Relaxed structures from a DFT study of Au on Ca's site in CaF2 (Fm-3m)

They can include metastable forms and reference structures, such as a clean host or a free molecule. Learned potentials proposed many of the starting structures, and made any amorphous part.

A periodic cell (AuCa38F78, charge +1), relaxed in r2SCAN:
117
Lattice="-8.1575 5.4383 8.1575 -8.1575 -8.1575 5.4383 8.1575 5.4383 8.1575" pbc="T T T"
Au -0.001 -0.001 0
F -1.521 -1.521 1.492
Ca -2.757 -0.082 2.771
F -1.373 1.369 3.973
F -4.066 -4.066 4.072
F -4.099 -1.369 4.108
F -4.094 1.35 4.089
F 1.356 1.371 4.134
F -1.365 -1.362 4.156
Ca -5.402 -5.394 5.432
Ca -5.456 0.013 5.442
Ca -0.007 0.006 5.435
Ca -2.724 2.717 5.413
Ca -2.725 -2.724 5.471
Ca 2.714 2.729 5.462
F -9.244 -7.071 6.7
F -4.071 -4.062 6.817
F -6.795 -3.995 6.8
F -6.804 -1.293 6.802
F -4.078 -1.338 6.807
F -4.078 1.363 6.812
F -1.374 1.361 6.756
F 1.346 1.364 6.806
F -6.801 1.497 6.797
F -4.203 4.078 6.779
F -1.417 4.08 6.789
F 1.326 4.092 6.803
F 4.022 4.084 6.81
F -6.637 -6.626 6.916
F -1.352 -1.362 6.859
Ca -0.016 2.73 8.139
Ca -8.072 -5.391 8.204
Ca -5.433 -2.686 8.157
Ca -8.163 0.005 8.162
Ca -2.702 -0.011 8.169
Ca -5.39 2.678 8.156
Ca 2.726 5.434 8.164
F -7.073 4.362 9.43
F -9.492 -4.078 9.521
F -4.084 -4.093 9.504
F -6.771 -4.038 9.534
F -9.507 -1.376 9.514
F -4.077 -1.361 9.527
F -6.79 -1.3 9.524
F -9.503 1.304 9.52
F -4.073 1.357 9.512
F -1.352 1.367 9.503
F 1.373 1.374 9.492
F -6.787 1.488 9.536
F -4.206 4.077 9.523
F -1.419 4.072 9.511
F 1.322 4.081 9.511
F 4.017 4.083 9.524
F -1.36 -1.36 9.622
Ca -2.75 -2.802 10.837
Ca 0.082 0.037 10.823
Ca -8.152 -2.701 10.887
Ca -10.865 -0.004 10.877
Ca -5.428 0.008 10.883
Ca -8.238 2.683 10.93
Ca -2.728 2.712 10.871
Ca 2.709 2.724 10.877
Ca -0.003 5.422 10.867
Ca -5.405 5.522 10.917
F -6.796 4.08 12.132
F -12.173 -1.363 12.23
F -9.478 -1.361 12.243
F -6.737 -1.352 12.242
F -3.95 -1.357 12.231
F -1.368 1.232 12.218
F -4.083 1.363 12.241
F 1.347 1.416 12.233
F -1.366 4.02 12.23
F -4.078 4.081 12.227
F 1.351 4.097 12.24
F -4.072 6.813 12.25
F -1.384 6.759 12.22
F 1.336 6.798 12.233
F -1.082 -1.64 12.324
F -9.528 1.347 12.261
F -6.803 1.353 12.25
Ca -10.881 -2.713 13.59
Ca -8.14 -0.01 13.614
Ca -2.766 0.042 13.598
Ca -5.454 2.732 13.585
Ca 0.008 2.716 13.592
Ca -2.722 5.407 13.596
Ca -0.084 8.112 13.55
F -1.518 9.346 14.838
F -12.178 -1.364 14.944
F -9.501 1.356 14.948
F -4.077 1.358 14.941
F -6.803 4.082 14.895
F -4.077 4.058 14.946
F -4.084 6.783 14.937
F -9.481 -1.371 14.951
F -6.739 -1.359 14.964
F -3.952 -1.358 14.975
F -1.354 1.223 14.957
F -6.781 1.36 14.997
F -1.351 4.014 14.952
F -1.361 6.715 14.954
F 1.089 9.792 15.054
Ca -10.869 -0.009 16.292
Ca -5.432 0.003 16.341
Ca -8.148 2.714 16.319
Ca -2.7 2.708 16.312
Ca -5.43 5.444 16.282
Ca -2.753 8.116 16.321
F -9.512 1.35 17.619
F -6.791 4.082 17.598
F -4.056 4.09 17.646
F -4.061 1.37 17.665
F -4.089 6.786 17.681
F -6.783 1.351 17.781
Ca -5.399 2.802 18.982
F -6.635 4.241 20.261

A periodic cell (AuCa38F78, charge +3), relaxed in r2SCAN with forces of up to 0.21 eV/Å left:
117
Lattice="-8.1575 5.4383 8.1575 -8.1575 -8.1575 5.4383 8.1575 5.4383 8.1575" pbc="T T T"
F -1.536 -1.533 1.549
Ca -2.815 -0.113 2.82
F -1.376 1.37 3.911
F 1.376 1.386 3.913
F -4.048 -4.043 4.043
F -4.124 -1.395 4.127
F -4.104 1.343 4.102
F -1.381 -1.369 4.182
Ca -5.354 -5.346 5.318
Ca -5.456 -0.023 5.443
Ca -0.011 0.005 5.41
Ca -2.736 2.725 5.41
Ca 2.736 2.736 5.442
Ca -2.722 -2.728 5.506
F -6.96 -6.938 6.404
F -1.365 1.362 6.711
F 1.354 1.375 6.698
F -6.793 -4.194 6.787
F -4.085 -4.076 6.801
F -6.821 -1.362 6.797
F -4.086 -1.352 6.818
F -4.065 1.34 6.798
F -6.799 1.484 6.802
F -4.224 4.071 6.769
F -1.412 4.09 6.782
F 1.409 4.1 6.785
F 4.225 4.071 6.795
F -1.343 -1.366 6.881
F -6.939 4.467 6.962
Ca -5.458 -2.696 8.137
Ca -2.69 -0.004 8.148
Ca -0.006 2.746 8.095
Ca -8.16 0.012 8.17
Ca -5.332 2.609 8.155
Ca 2.737 5.441 8.163
Ca -8.155 -5.308 8.265
F 1.388 1.402 9.426
F -7.194 4.241 9.372
F -9.512 -4.052 9.532
F -4.102 -4.078 9.485
F -6.792 -4.027 9.534
F -9.496 -1.369 9.513
F -4.105 -1.351 9.506
F -6.795 -1.283 9.516
F -9.511 1.293 9.537
F -4.051 1.337 9.517
F -1.333 1.378 9.465
F -4.231 4.066 9.517
F -1.432 4.069 9.498
F 1.317 4.088 9.486
F 4.004 4.082 9.522
F -6.792 1.516 9.552
F -1.356 -1.356 9.667
Ca -2.833 -2.713 10.767
Ca 0.117 0.093 10.758
Ca -0.012 5.395 10.845
Ca -8.147 -2.673 10.904
Ca -10.847 -0.021 10.887
Ca -5.452 0.027 10.886
Ca -2.707 2.694 10.864
Ca 2.688 2.742 10.863
Ca -8.276 2.628 10.992
Ca -5.327 5.434 10.982
F -6.804 4.077 12.083
F -12.163 -1.361 12.227
F -3.928 -1.345 12.232
F -1.367 1.205 12.198
F -4.108 1.385 12.232
F 1.352 1.429 12.213
F -1.365 4.004 12.234
F -4.055 4.072 12.243
F 1.337 4.09 12.236
F -1.368 6.748 12.215
F 1.352 6.773 12.218
F -9.476 -1.367 12.263
F -6.727 -1.348 12.252
F -9.548 1.319 12.323
F -6.826 1.344 12.285
F -4.058 6.8 12.264
F -0.967 -1.52 12.378
Ca -0.005 8.03 13.484
Ca -10.896 -2.72 13.587
Au 0.003 -2.715 13.591
Ca -2.828 0.113 13.595
Ca -5.469 2.725 13.601
Ca 0 2.709 13.58
Ca -2.701 5.417 13.612
Ca -8.153 -0.024 13.654
F -1.22 -1.748 14.788
F -1.36 1.238 14.948
F -6.816 4.087 14.868
F -4.073 4.073 14.932
F -4.075 6.797 14.948
F -9.569 -1.379 14.964
F -6.749 -1.369 14.967
F -12.384 -1.349 14.954
F -3.936 -1.35 14.98
F -6.795 1.359 15.039
F -4.095 1.381 14.952
F -1.339 4.083 14.953
F -1.367 6.915 14.962
F -9.513 1.346 15.052
F -1.199 9.661 15.347
Ca -5.437 5.449 16.244
Ca -10.896 -0.015 16.307
Ca -5.424 -0.003 16.339
Ca -8.149 2.716 16.34
Ca -2.704 2.744 16.306
Ca -2.807 8.066 16.431
F -4.057 1.378 17.648
F -6.779 4.09 17.567
F -4.036 4.116 17.622
F -4.112 6.763 17.706
F -9.536 1.335 17.837
F -6.784 1.351 17.838
Ca -5.346 2.835 18.931
F -6.623 4.255 20.2

A periodic cell (AuCa38F78, charge -1), relaxed in r2SCAN:
117
Lattice="-8.1575 5.4383 8.1575 -8.1575 -8.1575 5.4383 8.1575 5.4383 8.1575" pbc="T T T"
Au 0 0 0
F -1.466 -1.466 1.464
Ca -2.718 0.001 2.715
F -4.073 -4.074 4.071
F -4.086 -1.36 4.086
F -1.354 -1.356 4.114
F -4.083 1.365 4.081
F -1.355 1.355 4.124
F 1.359 1.354 4.123
Ca -5.439 -5.441 5.436
Ca -2.719 -2.714 5.433
Ca -5.44 0.005 5.441
Ca -2.714 2.716 5.443
Ca 2.716 2.716 5.444
Ca 0 0.001 5.453
F -6.692 3.976 6.693
F -4.073 -4.07 6.799
F -6.8 -4.042 6.791
F -6.795 -1.359 6.798
F -4.079 -1.359 6.796
F -1.364 -1.359 6.799
F -6.803 1.323 6.799
F -4.074 1.352 6.796
F -1.359 1.36 6.819
F 1.361 1.36 6.82
F -4.031 4.081 6.801
F -1.344 4.074 6.799
F 1.345 4.074 6.797
F 4.034 4.081 6.804
F -6.691 -6.696 6.903
Ca -8.155 -5.446 8.154
Ca -5.439 -2.723 8.153
Ca -8.157 -0.014 8.158
Ca -2.72 -0.003 8.162
Ca -5.439 2.722 8.155
Ca 0.001 2.717 8.166
Ca -2.701 5.438 8.158
F -9.519 -4.081 9.519
F -6.793 -4.08 9.522
F -4.084 -4.083 9.512
F -9.517 -1.381 9.519
F -6.797 -1.381 9.517
F -4.086 -1.358 9.51
F -1.356 -1.362 9.479
F -9.512 1.315 9.512
F -6.8 1.316 9.511
F -4.073 1.356 9.52
F -1.364 1.364 9.519
F 1.364 1.363 9.517
F -4.035 4.082 9.514
F -1.343 4.08 9.521
F 1.343 4.08 9.522
F 4.034 4.084 9.513
F -6.692 3.975 9.615
Ca -8.157 -2.728 10.875
Ca -2.718 -2.718 10.88
Ca -10.872 -0.005 10.874
Ca -5.442 -0.005 10.873
Ca -0.001 -0.003 10.884
Ca -8.156 2.722 10.868
Ca -2.715 2.724 10.879
Ca 2.715 2.725 10.879
Ca -5.439 5.438 10.873
Ca 0 5.448 10.878
F -1.464 -1.255 12.138
F -12.19 -1.365 12.24
F -9.5 -1.361 12.23
F -6.813 -1.36 12.232
F -4.122 -1.362 12.239
F -9.521 1.357 12.236
F -6.793 1.356 12.233
F -4.084 1.363 12.233
F -1.357 1.403 12.241
F 1.355 1.405 12.241
F -4.071 4.077 12.243
F -1.36 4.1 12.236
F 1.36 4.101 12.233
F -4.073 6.803 12.241
F -1.364 6.8 12.231
F 1.362 6.8 12.233
F -6.801 4.082 12.274
Ca -5.456 -2.719 13.595
Ca -8.157 0.003 13.587
Ca -2.718 -0.002 13.598
Ca -5.437 2.722 13.591
Ca 0.001 2.734 13.595
Ca -2.718 5.443 13.6
Ca -0.002 8.166 13.599
F -1.466 9.415 14.85
F -12.191 -1.362 14.949
F -9.518 1.36 14.933
F -6.797 1.359 14.934
F -9.502 -1.354 14.956
F -6.813 -1.354 14.953
F -4.126 -1.361 14.952
F -4.083 1.368 14.957
F -1.354 1.397 14.954
F -6.793 4.078 14.954
F -4.078 4.079 14.957
F -1.362 4.079 14.954
F -4.083 6.79 14.954
F -1.356 6.762 14.962
F -1.465 -1.257 15.06
Ca -10.873 0.003 16.309
Ca -5.443 0.004 16.31
Ca -8.157 2.719 16.3
Ca -2.717 2.714 16.312
Ca -5.438 5.434 16.32
Ca -2.718 8.16 16.317
F -9.516 1.366 17.63
F -6.802 1.365 17.629
F -6.803 4.075 17.639
F -4.074 1.355 17.672
F -4.071 4.079 17.667
F -4.084 6.794 17.682
Ca -5.439 2.719 19.038
F -6.69 4.186 20.289

A periodic cell (AuCa38F78, charge -3), relaxed in r2SCAN:
117
Lattice="-8.1575 5.4383 8.1575 -8.1575 -8.1575 5.4383 8.1575 5.4383 8.1575" pbc="T T T"
F -1.476 -1.462 1.495
Ca -2.697 0.013 2.726
F -4.088 -4.08 4.094
F -1.376 -1.365 4.144
F -4.096 -1.348 4.104
F -4.094 1.368 4.089
F -1.362 1.315 4.231
F 1.289 1.283 4.261
Ca -2.724 -2.705 5.434
Ca -2.701 2.706 5.434
Ca 2.712 2.707 5.381
Ca -5.449 0.022 5.464
Ca -0.026 -0.023 5.515
Ca -5.46 -5.446 5.567
Au -7.492 -7.466 6.139
F -6.894 -3.92 6.743
F -6.673 3.993 6.702
F -4.013 -3.992 6.771
F -1.395 -1.374 6.839
F -6.797 -1.316 6.812
F -4.097 -1.343 6.815
F -6.806 1.348 6.811
F -4.073 1.356 6.807
F -4.009 4.061 6.784
F -1.326 4.056 6.796
F 1.339 4.066 6.827
F 4.015 4.08 6.819
F -1.373 1.356 6.884
F 1.361 1.361 6.875
F -5.627 -5.623 7.979
Ca -2.661 5.418 8.144
Ca -8.052 -5.455 8.164
Ca -5.457 -2.816 8.164
Ca -8.158 -0.012 8.172
Ca -2.74 -0.008 8.195
Ca 0.01 2.708 8.191
Ca -5.44 2.759 8.167
Ca 2.695 5.428 8.159
F -9.519 -4.086 9.516
F -9.534 -1.38 9.536
F -6.804 -1.402 9.523
F -4.099 -1.364 9.526
F -1.37 -1.353 9.506
F -6.828 1.244 9.507
F -9.527 1.315 9.523
F -4.086 1.355 9.529
F -1.374 1.37 9.548
F -3.947 4.086 9.483
F -1.298 4.082 9.536
F 1.351 4.087 9.548
F 4.029 4.085 9.535
F -6.84 -4.025 9.617
F -4.042 -4.034 9.578
F 1.358 1.37 9.551
F -6.424 3.708 9.894
Ca -8.169 -2.719 10.89
Ca -2.684 -2.703 10.943
Ca -10.893 0.002 10.895
Ca -5.454 -0.005 10.872
Ca -0.001 0.006 10.934
Ca -2.744 2.75 10.882
Ca 2.711 2.723 10.912
Ca -8.157 2.753 10.876
Ca -0.008 5.486 10.898
Ca -5.456 5.559 10.873
F -12.1 -1.405 12.233
F -6.813 -1.361 12.245
F -4.133 -1.354 12.245
F -9.466 -1.349 12.239
F -1.474 -1.216 12.163
F -6.806 1.347 12.241
F -9.529 1.36 12.242
F -4.097 1.371 12.237
F -1.383 1.447 12.235
F -4.092 4.094 12.247
F -1.386 4.142 12.238
F 1.352 4.164 12.24
F 1.319 1.51 12.261
F -4.006 6.766 12.326
F -1.351 6.833 12.254
F 1.36 6.837 12.253
F -6.851 4.076 12.366
Ca -8.166 0.014 13.603
Ca -2.709 0.017 13.613
Ca -5.452 2.74 13.583
Ca -0.031 2.792 13.586
Ca -2.719 5.458 13.632
Ca -0.006 8.223 13.644
F -12.081 -1.426 14.883
F -4.213 -1.38 14.938
F -9.519 1.353 14.94
F -6.807 1.362 14.94
F -1.383 1.505 14.916
F -1.479 9.42 14.862
F -9.484 -1.343 14.971
F -6.834 -1.348 14.962
F -4.11 1.377 14.961
F -6.795 4.066 14.986
F -4.086 4.082 14.968
F -1.38 4.126 14.98
F -4.086 6.801 14.993
F -1.353 6.778 14.979
F -1.758 -0.966 15.349
Ca -10.97 0 16.319
Ca -5.441 0.008 16.315
Ca -8.176 2.708 16.319
Ca -2.719 2.701 16.318
Ca -5.448 5.439 16.347
Ca -2.697 8.205 16.329
F -9.525 1.371 17.633
F -6.799 1.373 17.633
F -6.837 4.062 17.587
F -4.077 1.36 17.678
F -4.078 4.083 17.666
F -4.087 6.806 17.703
Ca -5.441 2.733 19.072
F -6.43 4.453 20.043

A periodic cell (AuCa38F78, charge -2, atomic moments summing to 0.6 μB), relaxed in r2SCAN:
117
Lattice="-8.1575 5.4383 8.1575 -8.1575 -8.1575 5.4383 8.1575 5.4383 8.1575" pbc="T T T"
F -1.602 -1.597 1.595
Ca -2.725 0.001 2.72
F -4.068 -4.071 4.07
F -4.093 -1.356 4.094
F -4.089 1.366 4.086
F -1.35 -1.354 4.151
F -1.354 1.346 4.171
F 1.357 1.344 4.168
Ca -5.433 -5.439 5.438
Ca -2.719 -2.707 5.425
Ca -5.444 0.011 5.447
Ca -2.712 2.712 5.447
Ca 2.714 2.715 5.444
Ca 0.001 -0.001 5.462
F -6.557 3.847 6.561
F -4.066 -4.068 6.797
F -6.806 -4.008 6.793
F -6.789 -1.359 6.799
F -4.079 -1.36 6.799
F -1.369 -1.36 6.8
F -6.803 1.287 6.805
F -4.065 1.344 6.798
F -1.358 1.358 6.843
F 1.364 1.359 6.846
F -3.988 4.081 6.805
F -1.33 4.068 6.802
F 1.331 4.07 6.801
F 3.988 4.084 6.809
F -6.554 -6.567 7.036
Ca -5.441 -2.733 8.149
Ca -8.156 -5.45 8.157
Ca -8.16 -0.026 8.153
Ca -2.716 -0.011 8.172
Ca -5.431 2.72 8.155
Ca -0.001 2.713 8.175
Ca 2.692 5.438 8.16
F -1.349 -1.367 9.448
F -9.522 -4.09 9.524
F -6.793 -4.088 9.526
F -4.088 -4.085 9.509
F -9.518 -1.404 9.52
F -6.796 -1.404 9.516
F -4.093 -1.362 9.504
F -9.514 1.269 9.503
F -6.807 1.269 9.506
F -4.069 1.352 9.52
F -1.368 1.367 9.527
F 1.362 1.365 9.525
F -3.987 4.087 9.512
F -1.329 4.082 9.527
F 1.329 4.082 9.527
F 3.992 4.089 9.512
F -6.554 3.843 9.744
Ca -8.158 -2.739 10.87
Ca -2.727 -2.717 10.877
Ca -10.872 -0.01 10.872
Ca -5.441 -0.007 10.87
Ca -0.003 -0.004 10.888
Ca -8.154 2.723 10.865
Ca -2.717 2.726 10.883
Ca 2.714 2.729 10.881
Ca -5.431 5.436 10.876
Ca 0.001 5.458 10.884
F -1.606 -1.122 12.007
F -12.149 -1.37 12.241
F -9.486 -1.363 12.226
F -6.828 -1.363 12.227
F -4.171 -1.369 12.241
F -9.519 1.354 12.229
F -6.789 1.352 12.226
F -4.088 1.367 12.233
F -1.35 1.451 12.247
F -4.065 4.081 12.25
F -1.361 4.123 12.237
F 1.36 4.123 12.233
F -4.07 6.804 12.244
F -1.364 6.808 12.227
F 1.364 6.809 12.23
F 1.357 1.45 12.251
F -6.808 4.086 12.305
Ca -10.849 -2.72 13.593
Au -0.001 -2.715 13.594
Ca -8.157 0.006 13.578
Ca -2.727 -0.001 13.598
Ca -5.442 2.73 13.582
Ca 0.003 2.745 13.6
Ca -2.716 5.452 13.605
Ca -0.002 8.169 13.596
F -1.603 9.286 14.717
F -12.145 -1.365 14.944
F -4.169 -1.362 14.949
F -9.522 1.359 14.908
F -6.8 1.361 14.91
F -1.354 1.432 14.948
F -9.488 -1.351 14.952
F -6.828 -1.349 14.952
F -4.093 1.376 14.955
F -6.789 4.079 14.953
F -4.079 4.079 14.955
F -1.368 4.078 14.954
F -1.351 6.727 14.96
F -4.091 6.787 14.956
F -1.602 -1.127 15.194
Ca -10.871 0.004 16.309
Ca -5.446 0.007 16.307
Ca -8.158 2.72 16.292
Ca -2.714 2.708 16.306
Ca -5.439 5.426 16.328
Ca -2.724 8.159 16.315
F -9.514 1.375 17.585
F -6.804 1.373 17.583
F -6.807 4.073 17.602
F -4.069 1.352 17.668
F -4.064 4.074 17.66
F -4.09 6.79 17.683
Ca -5.432 2.718 19.033
F -6.553 4.318 20.157

A periodic cell (AuCa38F78, atomic moments summing to 1 μB), relaxed in r2SCAN:
117
Lattice="-8.1575 5.4383 8.1575 -8.1575 -8.1575 5.4383 8.1575 5.4383 8.1575" pbc="T T T"
Au 0 0 0
F -1.494 -1.497 1.479
Ca -2.726 -0.036 2.736
F -4.067 -4.067 4.074
F -4.087 -1.359 4.094
F -1.359 -1.358 4.132
F -4.083 1.355 4.081
F -1.365 1.364 4.051
F 1.356 1.36 4.127
Ca -5.422 -5.42 5.435
Ca -5.447 0.018 5.441
Ca -0.003 0.002 5.443
Ca -2.727 2.718 5.429
Ca -2.721 -2.717 5.454
Ca 2.713 2.722 5.453
F -4.072 -4.064 6.808
F -6.798 -4.014 6.798
F -1.36 -1.356 6.827
F -6.8 -1.322 6.797
F -4.08 -1.342 6.799
F -6.802 1.423 6.798
F -4.093 1.375 6.81
F -1.373 1.36 6.788
F 1.35 1.361 6.815
F -4.133 4.075 6.79
F -1.382 4.077 6.792
F 1.336 4.083 6.803
F 4.024 4.085 6.804
F -6.906 4.189 6.83
F -6.661 -6.66 6.913
Ca -8.118 -5.43 8.171
Ca -5.437 -2.7 8.157
Ca -8.157 -0.002 8.159
Ca -2.721 0.003 8.168
Ca -5.453 2.734 8.157
Ca -0.014 2.722 8.153
Ca 2.718 5.44 8.163
F -9.507 -4.084 9.518
F -6.787 -4.064 9.524
F -4.081 -4.084 9.511
F -9.514 -1.382 9.515
F -4.08 -1.356 9.521
F -1.362 -1.357 9.549
F -6.793 -1.336 9.522
F -9.508 1.304 9.516
F -6.794 1.413 9.523
F -4.09 1.372 9.51
F -1.362 1.363 9.516
F 1.363 1.363 9.507
F -4.131 4.076 9.518
F -1.384 4.075 9.517
F 1.332 4.08 9.515
F 4.025 4.086 9.519
F -6.903 4.185 9.485
Ca -2.726 -2.755 10.863
Ca -8.156 -2.716 10.879
Ca -10.869 -0.007 10.876
Ca -5.43 0.008 10.878
Ca 0.035 0.008 10.859
Ca -8.193 2.71 10.894
Ca -2.728 2.711 10.875
Ca 2.711 2.726 10.877
Ca -0.002 5.435 10.874
Ca -5.431 5.473 10.89
F -12.183 -1.367 12.234
F -9.489 -1.361 12.237
F -6.774 -1.356 12.236
F -4.027 -1.357 12.235
F -4.068 1.346 12.243
F -1.364 1.306 12.23
F -9.52 1.355 12.246
F -6.796 1.356 12.237
F 1.35 1.414 12.237
F -6.796 4.076 12.204
F -4.077 4.074 12.232
F -1.364 4.055 12.231
F 1.356 4.101 12.238
F -4.077 6.803 12.242
F -1.371 6.782 12.229
F 1.349 6.803 12.234
F -1.255 -1.467 12.268
Ca -10.876 -2.722 13.59
Ca -8.144 -0.003 13.6
Ca -2.705 -0.016 13.596
Ca -5.436 2.716 13.585
Ca -0.001 2.72 13.594
Ca -2.72 5.418 13.596
Ca -0.04 8.148 13.581
F -1.497 9.379 14.84
F -1.251 -1.471 14.923
F -12.182 -1.366 14.949
F -9.494 -1.365 14.95
F -4.065 1.343 14.943
F -9.507 1.357 14.938
F -6.798 4.074 14.926
F -4.086 6.782 14.945
F -6.776 -1.358 14.961
F -4.025 -1.357 14.963
F -1.356 1.296 14.955
F -6.785 1.359 14.965
F -1.357 4.041 14.956
F -4.077 4.061 14.954
F -1.359 6.732 14.955
Ca -10.87 -0.004 16.3
Ca -5.431 0 16.324
Ca -8.155 2.717 16.31
Ca -2.711 2.701 16.312
Ca -5.437 5.435 16.299
Ca -2.736 8.139 16.318
F -9.514 1.358 17.626
F -6.799 4.077 17.621
F -6.792 1.354 17.702
F -4.075 1.363 17.672
F -4.071 4.077 17.659
F -4.09 6.786 17.679
Ca -5.431 2.755 19.017
F -6.664 4.216 20.274

A periodic cell (AuCa38F78, charge +2, atomic moments summing to 1 μB), relaxed in r2SCAN:
117
Lattice="-8.1575 5.4383 8.1575 -8.1575 -8.1575 5.4383 8.1575 5.4383 8.1575" pbc="T T T"
Au 0 0.001 0
F -1.329 -1.325 1.212
Ca -2.778 -0.035 2.781
F -1.365 -1.358 4.035
F -1.366 1.379 3.95
F -4.061 -4.06 4.084
F -4.088 -1.359 4.093
F -4.091 1.355 4.083
F 1.354 1.377 4.133
Ca -5.456 0.002 5.438
Ca -0.003 0.008 5.428
Ca -2.713 2.722 5.411
Ca -5.382 -5.37 5.493
Ca -2.715 -2.715 5.462
Ca 2.704 2.729 5.457
F -9.186 -6.991 6.663
F -1.366 1.361 6.743
F -6.784 -3.988 6.803
F -4.058 -4.049 6.821
F -1.344 -1.361 6.817
F -6.809 -1.287 6.803
F -4.074 -1.338 6.795
F -4.065 1.359 6.797
F 1.344 1.36 6.807
F -6.796 1.494 6.794
F -4.21 4.08 6.784
F -1.422 4.088 6.788
F 1.325 4.097 6.804
F 4.018 4.076 6.807
F -6.644 -6.626 6.928
Ca -2.699 -0.015 8.15
Ca -0.015 2.736 8.132
Ca -8.06 -5.356 8.22
Ca -5.434 -2.668 8.161
Ca -8.169 0.017 8.161
Ca -5.357 2.646 8.152
Ca 2.732 5.431 8.163
F -6.996 4.425 9.4
F -9.491 -4.053 9.526
F -4.095 -4.099 9.495
F -6.774 -4.014 9.543
F -4.073 -1.36 9.52
F -9.517 -1.325 9.516
F -6.796 -1.28 9.526
F -4.065 1.343 9.512
F -9.523 1.416 9.526
F -1.356 1.362 9.499
F 1.361 1.365 9.498
F -6.787 1.506 9.532
F -4.207 4.076 9.524
F -1.411 4.07 9.504
F 1.369 4.069 9.509
F 4.125 4.063 9.527
F -1.359 -1.367 9.621
Ca -2.776 -2.818 10.816
Ca 0.037 0.06 10.806
Ca -8.16 -2.678 10.896
Ca -10.877 0.011 10.878
Ca -5.424 0.001 10.888
Ca -8.192 2.662 10.947
Ca -2.732 2.719 10.866
Ca 2.722 2.71 10.875
Ca 0.004 5.4 10.858
Ca -5.38 5.538 10.937
F -6.797 4.087 12.132
F -3.949 -1.356 12.229
F -12.281 -1.343 12.226
F -9.525 -1.347 12.244
F -6.744 -1.349 12.249
F -1.369 1.215 12.221
F 1.368 1.305 12.227
F -4.091 1.377 12.241
F -1.36 4 12.227
F 1.361 4.046 12.236
F -4.082 4.08 12.233
F -1.382 6.735 12.209
F 1.336 6.774 12.227
F -9.516 1.356 12.254
F -6.799 1.359 12.254
F -4.061 6.819 12.258
F -1.16 -1.703 12.352
Ca -0.096 8.077 13.533
Ca -10.888 -2.71 13.589
Ca -8.141 -0.015 13.621
Ca -2.799 0.074 13.601
Ca -5.456 2.736 13.603
Ca 0.013 2.704 13.592
Ca -2.722 5.389 13.592
F -1.512 9.348 14.825
F -12.174 -1.355 14.946
F -9.48 -1.376 14.949
F -9.499 1.36 14.946
F -1.347 4.008 14.95
F -6.812 4.082 14.935
F -4.098 6.77 14.932
F -6.733 -1.367 14.965
F -3.945 -1.359 14.969
F -1.359 1.227 14.96
F -6.789 1.36 15.01
F -4.09 1.362 14.955
F -4.082 4.059 14.957
F -1.371 6.708 14.95
F 1.031 9.712 15.09
Ca -10.86 -0.009 16.296
Ca -5.442 -0.001 16.342
Ca -8.152 2.713 16.325
Ca -2.7 2.718 16.316
Ca -5.441 5.436 16.291
Ca -2.774 8.091 16.26
F -9.51 1.343 17.619
F -4.064 1.366 17.67
F -6.791 4.079 17.718
F -4.068 4.08 17.66
F -4.095 6.781 17.669
F -6.789 1.342 17.803
Ca -5.377 2.756 18.971
F -6.827 4.046 20.541

A periodic cell (AuCa19F40, charge +3), relaxed in HSE06 with forces of up to 0.12 eV/Å left:
60
Lattice="-2.7192 5.4383 8.1575 8.1575 5.4383 2.7192 -8.1575 5.4383 -2.7192" pbc="T T T"
F -6.993 6.64 -1.793
F -4.279 4.064 -1.298
F -4.262 6.806 -1.297
Au -0.001 0.002 0.001
Ca -2.827 2.835 0.028
Ca 0.001 5.438 0.001
Ca -2.817 8.032 0.114
Ca -5.361 5.455 0.156
F -6.793 6.851 1.212
F 0.911 9.68 1.172
F 1.427 6.864 1.327
F -4.175 9.48 1.331
F -1.37 3.872 1.434
F 1.428 4.007 1.376
F -1.37 6.596 1.363
F -4.065 4.096 1.451
F -4.095 6.759 1.52
F -1.576 9.235 1.539
Ca 2.789 5.435 2.697
Ca -0.082 8.054 2.747
Ca -5.465 8.195 2.748
Ca -2.82 10.722 2.747
Ca -2.711 5.411 2.845
Ca 0.029 2.889 2.864
F 6.946 6.306 3.908
F 1.356 9.508 3.896
F -1.38 12.24 3.874
F 1.441 6.822 4.038
F -4.09 12.155 4.048
F 1.373 4.162 4.111
F -1.363 6.783 4.052
F 4.221 6.79 4.051
F -6.939 9.527 4.107
F -4.158 9.495 4.12
F -1.354 9.534 4.107
F -1.337 4.076 4.286
F -4.073 6.809 4.263
F -9.663 10.01 4.251
Ca -0.006 10.905 5.315
Ca -2.747 13.428 5.294
Ca 0.103 5.596 5.412
Ca 2.746 8.122 5.412
Ca -2.634 8.262 5.412
Ca -5.507 10.881 5.461
F -1.141 7.081 6.62
F 1.378 9.558 6.639
F 1.348 12.22 6.707
F -1.348 12.445 6.725
F 1.458 6.836 6.828
F -4.144 9.453 6.831
F -1.347 9.721 6.795
F -4.144 12.309 6.783
F 4.075 9.465 6.947
F -3.63 6.637 6.984
Ca 0.1 8.284 8.044
Ca 2.644 10.862 8.004
Ca 0.111 13.481 8.132
F 1.545 9.51 9.456
F 1.562 12.253 9.458
F 4.276 9.677 9.953
